Computed values

In2Al4P3Bi3 (space group No. 156) was studied in r²SCAN, where its mass density equals 5.279 g/cm³, its ⟨dNN⟩ equals 2.525 angstrom, its cell length a equals 4.263 angstrom, its c-axis length equals 21.13 angstrom and its mean bond length between the Bi site and its 4 nearest neighbours equals 2.746 angstrom.
Within MEAM (force field), L12 VPt3 (-3% uniaxial strain parallel to [001]) is found to have an atomic volume of 14 Å^3/atom. Experimentally, unstrained VPt3 (Pm-3m) has a volume of 14.59 Å³/atom (diffraction).
InGaN2 (space group No. 160) was studied in HSE06, where its theoretical minimum direct band gap equals 1.184 eV. When In0.5Ga0.5N (alloy, wurtzite, P63mc) is measured, the band gap is 1.75 eV (film, 295 K, optical absorption).
Within r²SCAN, WIn2SbO8 (space group Cmmm) is found to have a density of states within about 0.4 eV of the Fermi energy of 0.120 states/eV per atom.
Within r²SCAN, Rb3AuI2 (space group No. 139) (remark: without LO-TO splitting) is found to have a top zone-centre optical mode of 85 cm⁻¹.
Within LDA, WMoPt4 (space group No. 123) (+1.6% uniaxial strain parallel to [001]) is found to have an atomic volume of 15 Å^3/atom.
Within HSE06, Ba5V4O15 (space group No. 164) is found to have a theoretical band gap Eg of 2.6 eV.
Nb6IrPt (space group No. 200) was studied in WC, where its density of states within about 0.4 eV of the Fermi energy equals 0.917 states/eV per atom.
Within PBEsol, LiRh2Ge (space group Fm-3m) (on the lattice of LiCu2Ge) is found to have a density of states within about 0.2 eV of the Fermi energy of 0.248 states/eV per atom, an average electron speed at the Fermi level of 8.626 10⁵ m/s, a direction-averaged ωp of 6.300 eV and a product of resistivity and electron mean free path, averaged over directions of 10.86 10⁻¹⁶ Ω m².
Within HSE06+D3(BJ), Ge2STeSe2 (space group Cm) (remark: doubtful) is found to have a mh* (harmonic average over directions) of 0.528 m0.
YAlCO (space group No. 186) was studied in evGW0@r2SCAN, where its theoretical band gap Eg equals 2.5 eV.
Within PET-MAD-S 1.6 (machine-learned potential), B2 LiPd ((111) plane strained biaxially by +3%, remaining dimensions unchanged) is found to have a softest optical mode frequency at q = 0 (negative if unstable) of 338.9 cm⁻¹.